| Crystal | Space group | System | lab value | Method | Remark | Result |
|---|---|---|---|---|---|---|
| orthorhombic ScNb2B4 | #71 | - | - | DFT-HSE06 | - | DOS near EF (about ±0.2 eV) 0.195 states/eV per atom |
| rhombohedral Zn2Ga2O5 | #160 | biaxial ε∥ = +3%, (10-10) plane | - | DD-r2SCANH+SOC | - | calculated electronic band gap 3.70 eV |
| tetragonal PdAu3 | #139 | - | - | MACE-MPA-0 (machine-learned potential) | - | cell volume per atom 17.3 Å³/atom |
| orthorhombic Ga3AlP4 | #25 | - | - | PET-MAD-S 1.6 (machine-learned potential) | - | formation energy -0.57 eV atom⁻¹ |
| monoclinic Hg2SbPO4I2 | #6 | - | - | r2SCAN+rVV10 | - | cell volume per atom 21.4 Å³/atom |
| γ-MoC | #187 | biaxial ε∥ = +2%, (0001) plane | - | DFT-r2SCAN | - | DOS near EF (about ±0.2 eV) 0.211 states/eV per atom; ⟨vF⟩ 5.668 10⁵ m/s; strain energy per atom 19.46 meV/atom; average of the two in-plane principal stresses (tension taken as positive) 14.63 GPa |
| orthorhombic Rb4AuI3 | #65 | - | - | DFT-r2SCAN | without LO-TO splitting | highest optical phonon frequency at Γ 90 cm⁻¹ |
| monoclinic Lu2Si2O7 | #12 | at 12 GPa | Lu2Si2O7 (C2/m) at ambient pressure: volume 12.51 Å³/atom (293 K, diffraction) | DFT-PBEsol | - | cell volume per atom 11.6 Å³/atom |
| orthorhombic Zn2TeS | #26 | - | ZnS0.5Te0.5 (alloy): band gap 2.36 eV | DFT-HSE06 | - | calculated electronic band gap 2.15 eV |
| cubic SrCl2 | - | biaxial ε∥ = -1.2%, (111) plane | unstrained SrCl2 (Fm-3m): band gap 7.5 eV (Cl K and L2) | HSE03 | - | calculated minimum direct band gap 6.567 eV |
| orthorhombic Ca3CdO4 | #47 | - | - | v2-sregTM | - | calculated minimum direct band gap 2.856 eV |
| monoclinic Rb2AuCuSe2 | #12 | +2% [100] uniaxial strain | - | DFT-PBEsol | - | total (electronic + ionic) dielectric constant 8.7 |
| rhombohedral Sb | #166 | biaxial ε∥ = -1%, (11-20) plane | - | SevenNet-l3i5 (machine-learned potential) | - | strain energy per atom 1.214 meV/atom; average of the two in-plane principal stresses (tension taken as positive) -0.611 GPa |
| Mg3TaN3 | Cmcm | +2% biaxial strain in the (100) plane | - | DFT-PBEsol | - | strain energy per atom 3.744 meV/atom; average of the two in-plane principal stresses (tension taken as positive) 2.229 GPa |
| rhombohedral Ti3Mg2 | #166 | biaxial ε∥ = -0.8%, (0001) plane | - | EAM (force field) | - | strain energy per atom 1.697 meV/atom; average of the two in-plane principal stresses (tension taken as positive) -1.788 GPa |
| tetragonal AgGaSe2 | #115 | - | AgGaSe2 (I-42d): band gap 1.76 eV (single crystal, 295 K, optical absorption edge) | DFT-HSE06 | - | calculated minimum direct band gap 0.951 eV |
| tetragonal Nb4Co | #87 | - | - | PET-OMat-S (machine-learned potential) | without LO-TO splitting | highest optical phonon frequency at Γ 250 cm⁻¹ |
| orthorhombic Li2PtS2 | #36 | - | - | DFT-r2SCAN | - | ρ_calc 5.489 g/cm3; nearest-neighbor distance averaged over all atoms 2.435 angstrom; lattice constant a 3.511 angstrom; b-axis lattice constant 9.134 angstrom; c-axis length 10.30 angstrom; avg. 1NN shell distance (Li site) 2.770 angstrom |
| monoclinic BaAg2SnS2Se2 | #5 | +2% (001) biaxial strain, out-of-plane dimension fixed | - | DFT-PBEsol | - | strain energy per atom 4.871 meV/atom; average of the two in-plane principal stresses (tension taken as positive) 1.428 GPa |
| cubic NaLuRuH6 | #216 | +2.25% [110]/[001] shear strain | - | SCAN | - | calculated electronic band gap 3.18 eV |
| orthorhombic B4Se4ClF3 | #38 | - | - | HSE06+D3 | - | cell volume per atom 23.2 Å³/atom |
| orthorhombic RbKPdBr4 | #47 | +1.12% [001]/[100] shear strain | - | DFT-PBEsol | - | strain energy per atom 0.088 meV/atom; shear stress 0.073 GPa |
| rhombohedral Mg5S3SeTe | #160 | - | - | DFT-r2SCAN | - | formation energy -1.46 eV atom⁻¹ |
| WMnFeAl | F-43m | - | - | SevenNet-0 (machine-learned potential) | without LO-TO splitting | highest optical phonon frequency at Γ 338 cm⁻¹ |
| orthorhombic Sr2Mg2PdPtSi4 | #21 | - | - | DFT-r2SCAN | - | ρ_calc 5.412 g/cm3; nearest-neighbor distance averaged over all atoms 2.643 angstrom; lattice constant a 6.019 angstrom; b-axis lattice constant 10.81 angstrom; c-axis length 6.014 angstrom; average distance from Pd to its 4 nearest neighbors 2.644 angstrom |
| rhombohedral Ba2NI | #166 | - | - | SG4 | - | bulk modulus B 39 GPa |
| Y2CuZnBi2O2 | P-4m2 | - | - | DFT-r2SCAN | - | DOS near EF (about ±0.2 eV) 0.142 states/eV per atom |
| rhombohedral GeSb2S4 | #166 | -3% (0001) biaxial strain, out-of-plane dimension fixed | - | rVV10 | - | strain energy per atom 18.59 meV/atom; average of the two in-plane principal stresses (tension taken as positive) -4.404 GPa |
| IrPt3 | Cmmm | - | - | DFT-r2SCAN | - | cell volume per atom 15.0 Å³/atom |
| tetragonal Cr4In | #87 | - | - | DFT (LDA) | without LO-TO splitting | highest optical phonon frequency at Γ 318 cm⁻¹ |
| tetragonal Sr2Ca2Bi2S | #139 | - | - | DFT-r2SCAN | - | effective mass of electrons 0.27 m0 |
| monoclinic SnGeS2 | #8 | - | - | DFT-PBEsol | - | bulk modulus B 49 GPa |